PBE+D3(BJ) run on ordered Hf₀.₅Zr₀.₅S₂ [P3̄m1, No. 164], -2.4% biaxial strain in the (0001) plane finished: a-axis length = 3.530 Å, c = 23.14 Å, density ρ = 5.295 g cm⁻³, average distance from each atom to its closest neighbor = 2.528 Å, min. Zr–1NN distance = 2.536 Å, longest Zr–X distance (X = first-shell neighbor) = 2.536 Å
PBEsol run on HfSi₃O₈ [C2, No. 5] (remark: doubtful) finished: a-axis length = 7.423 Å, c = 7.481 Å, ⟨d⟩ from the Hf site to its 4 NNs = 1.943 Å
LDA run on LaAsO4 [I41/amd] finished: a-axis length = 7.308 Å, c = 6.515 Å, density ρ = 5.303 g cm⁻³, average distance from each atom to its closest neighbor = 1.820 Å
PBEsol run on Sr₂TiNbO₆ [P4/mmm, No. 123], +1.5% biaxial strain in the (001) plane finished: a-axis length = 4.023 Å, c = 7.857 Å, density ρ = 5.381 g cm⁻³, average distance from each atom to its closest neighbor = 2.133 Å, min. O–1NN distance = 1.951 Å, longest O–X distance (X = first-shell neighbor) = 2.011 Å
PBEsol run on InAlPAs [P3m1, No. 156], +0.5% biaxial strain in the (0001) plane finished: a-axis length = 4.099 Å, c = 6.677 Å, density ρ = 4.233 g cm⁻³, average distance from each atom to its closest neighbor = 2.440 Å, min. In–1NN distance = 2.530 Å, longest In–X distance (X = first-shell neighbor) = 2.636 Å
rev-vdW-DF2 run on HfGeTe4 [Cmc21] finished: a-axis length = 3.996 Å, b = 15.99 Å, c = 11.02 Å, density ρ = 7.185 g cm⁻³, average distance from each atom to its closest neighbor = 2.758 Å [measured: a = 3.979, b = 15.953, c = 10.973 Å (290 K, diffraction, on the paper's own axes), density = 7.35 g/cm³ (orthorhombic, 113 K, X-ray density)]
PBEsol run on Sn₅SiGe₆ [P3m1, No. 156], +2% biaxial strain in the (11-20) plane finished: a-axis length = 4.274 Å, c = 21.60 Å, density ρ = 5.228 g cm⁻³, average distance from each atom to its closest neighbor = 2.578 Å, min. Si–1NN distance = 2.541 Å, longest Si–X distance (X = first-shell neighbor) = 2.626 Å
PBE run on Ti₈O₁₃ [R3̄, No. 148] finished: a-axis length = 7.780 Å, c = 14.06 Å, density ρ = 3.995 g cm⁻³, average distance from each atom to its closest neighbor = 1.949 Å
PBEsol run on AuGa₃ [Amm2, No. 38] finished: a-axis length = 5.971 Å, b = 2.862 Å, c = 8.214 Å, density ρ = 9.609 g cm⁻³, average distance from each atom to its closest neighbor = 2.673 Å, min. NN distance for Au = 2.666 Å
PBE run on Tm₅Ni₂In₄ [Pbam, No. 55] finished: a-axis length = 7.911 Å, b = 17.70 Å, c = 3.569 Å [measured: a = 7.834 Å (polycrystal, 295 K, powder XRD, on the paper's own axes)]
r2SCAN run on Sc₅InN₆ [Cmmm, No. 65], -1% biaxial strain in the (100) plane finished: a-axis length = 4.566 Å, b = 13.49 Å, c = 4.491 Å, density ρ = 5.086 g cm⁻³, average distance from each atom to its closest neighbor = 2.220 Å, min. In–1NN distance = 2.245 Å
PBE run on ordered In₀.₂₅Ga₀.₇₅Sb [R3m, No. 160], at 4 GPa finished: a-axis length = 4.353 Å, c = 42.73 Å, density ρ = 5.761 g cm⁻³, average distance from each atom to its closest neighbor = 2.641 Å, min. Ga–1NN distance = 2.617 Å, longest Ga–X distance (X = first-shell neighbor) = 2.649 Å
PBE+U run on Bi₂Cr₃SbO₉ [C2/m, No. 12] finished: a-axis length = 17.80 Å, b = 7.890 Å, c = 5.531 Å, interaxial angle β in the conventional cell = 107.9 degrees
r2SCAN run on Li2Sr6SbAsO12 [R-3] finished: a-axis length = 9.662 Å, c = 11.07 Å, density ρ = 5.169 g cm⁻³, average distance from each atom to its closest neighbor = 2.092 Å, min. As–1NN distance = 1.871 Å, longest As–X distance (X = first-shell neighbor) = 1.871 Å
PBE run on InGaAl₂O₆ [R3, No. 146], -1% biaxial strain in the (0001) plane finished: a-axis length = 5.032 Å, c = 13.67 Å, density ρ = 5.559 g cm⁻³, average distance from each atom to its closest neighbor = 1.929 Å, min. In–1NN distance = 2.086 Å, longest In–X distance (X = first-shell neighbor) = 2.281 Å
PBE run on Pb₂F₂ClBr [P4mm, No. 99] finished: a-axis length = 4.158 Å, c = 7.789 Å, density ρ = 7.002 g cm⁻³, average distance from each atom to its closest neighbor = 2.762 Å, min. Pb–1NN distance = 2.544 Å, longest Pb–X distance (X = first-shell neighbor) = 2.598 Å
PBEsol run on Sr₂Hg₄CdIn [R3̄m, No. 166] finished: a-axis length = 5.221 Å, c = 25.73 Å, density ρ = 9.880 g cm⁻³, average distance from each atom to its closest neighbor = 3.181 Å, min. In–1NN distance = 3.212 Å, longest In–X distance (X = first-shell neighbor) = 3.692 Å
PBEsol run on ordered HgS₀.₅Te₀.₅ [Pmmn, No. 59] finished: a-axis length = 3.979 Å, b = 5.846 Å, c = 8.162 Å, density ρ = 9.810 g cm⁻³, average distance from each atom to its closest neighbor = 2.752 Å, min. NN distance for Hg = 2.649 Å
PBE run on CdInAlO₄ [Imma, No. 74], +1.2% biaxial strain in the (001) plane finished: a-axis length = 6.168 Å, b = 6.511 Å, c = 8.849 Å, density ρ = 5.948 g cm⁻³, average distance from each atom to its closest neighbor = 2.028 Å, min. O–1NN distance = 1.929 Å
PBEsol run on TiB [Pnma, No. 62] finished: a-axis length = 6.063 Å, b = 3.033 Å, c = 4.528 Å, density ρ = 4.680 g cm⁻³, average distance from each atom to its closest neighbor = 2.070 Å [measured: a = 6.12, b = 3.06, c = 4.56 Å (diffraction, on the paper's own axes), density = 4.57 g/cm³]
PBEsol run on ordered Mg₀.₆₂₅Zn₀.₃₇₅O [R3m, No. 160] finished: a-axis length = 2.997 Å, c = 58.55 Å, density ρ = 4.875 g cm⁻³, average distance from each atom to its closest neighbor = 2.111 Å, min. Mg–1NN distance = 2.098 Å, longest Mg–X distance (X = first-shell neighbor) = 2.114 Å
PBEsol run on Zr₃CN [R3̄, No. 148] finished: a-axis length = 5.652 Å, c = 15.80 Å, density ρ = 6.834 g cm⁻³, average distance from each atom to its closest neighbor = 2.267 Å, min. C–1NN distance = 2.275 Å, longest C–X distance (X = first-shell neighbor) = 2.317 Å
PBEsol run on Sr₃CoIrO₆ [R3̄c, No. 167], +4.5% biaxial strain in the (0001) plane finished: a-axis length = 9.980 Å, c = 10.75 Å, density ρ = 6.556 g cm⁻³, average distance from each atom to its closest neighbor = 2.173 Å, min. O–1NN distance = 2.034 Å, longest O–X distance (X = first-shell neighbor) = 2.158 Å [measured: unstrained Sr3CoIrO6 (R-3c): a = 9.598, c = 11.138 Å (4 K, neutron powder diffraction)]
r2SCAN run on ordered Sn₀.₅Ge₀.₅Pb₂ [P3m1, No. 156] finished: a-axis length = 4.713 Å, c = 11.71 Å, density ρ = 7.523 g cm⁻³, average distance from each atom to its closest neighbor = 2.848 Å, min. Sn–1NN distance = 2.906 Å, longest Sn–X distance (X = first-shell neighbor) = 2.948 Å
PBEsol run on Pd3CuIn2 [P-6m2], at 12 GPa finished: a-axis length = 4.355 Å, c = 5.420 Å, density ρ = 11.42 g cm⁻³, average distance from each atom to its closest neighbor = 2.564 Å, average distance from the Pd site to its first coordination shell = 2.809 Å
r2SCAN run on Nb₂CN [P4/nmm, No. 129], -2.4% uniaxial strain along [001] finished: a-axis length = 3.152 Å, c = 8.720 Å, density ρ = 8.121 g cm⁻³, average distance from each atom to its closest neighbor = 2.167 Å, min. N–1NN distance = 2.197 Å, longest N–X distance (X = first-shell neighbor) = 2.229 Å
PBEsol run on LiMg14SbO16 [P4/mmm], -0.75% biaxial strain in the (110) plane finished: a-axis length = 8.537 Å, c = 4.250 Å, density ρ = 3.887 g cm⁻³, average distance from each atom to its closest neighbor = 2.054 Å, min. Sb–1NN distance = 2.125 Å, longest Sb–X distance (X = first-shell neighbor) = 2.237 Å
PBEsol run on Si₂GeO₆ [C222, No. 21], +2.25% biaxial strain in the (001) plane finished: a-axis length = 5.258 Å, b = 9.251 Å, c = 5.506 Å, density ρ = 2.787 g cm⁻³, average distance from each atom to its closest neighbor = 1.636 Å, min. Ge–1NN distance = 1.736 Å
PBE run on Y3Si6N11 [P4bm], -2% uniaxial strain along [001] finished: a-axis length = 9.988 Å, c = 4.790 Å, density ρ = 4.095 g cm⁻³, average distance from each atom to its closest neighbor = 1.817 Å, min. N–1NN distance = 1.683 Å, longest N–X distance (X = first-shell neighbor) = 1.752 Å
PBE run on PtPdNi₂Si₄ [Pm, No. 6] finished: a-axis length = 5.418 Å, b = 3.475 Å, c = 5.883 Å, density ρ = 7.964 g cm⁻³, average distance from each atom to its closest neighbor = 2.364 Å, interaxial angle β in the conventional cell = 90.04 degrees
PBEsol run on CSi7 [P3m1] finished: a-axis length = 3.632 Å, c = 12.21 Å, density ρ = 2.485 g cm⁻³, average distance from each atom to its closest neighbor = 2.177 Å, min. Si–1NN distance = 1.921 Å, longest Si–X distance (X = first-shell neighbor) = 2.356 Å
PBE+D3(BJ) run on CdI2-type PtSe₂, +1% biaxial strain in the (0001) plane finished: a-axis length = 3.811 Å, c = 4.739 Å, density ρ = 9.832 g cm⁻³, average distance from each atom to its closest neighbor = 2.535 Å, min. Se–1NN distance = 2.535 Å, longest Se–X distance (X = first-shell neighbor) = 2.535 Å [measured: unstrained PtSe2 (CdI2 type, P-3m1): a = 3.732, c = 5.072 Å; unstrained PtSe2 (P-3m1): density = 9.53 g/cm³]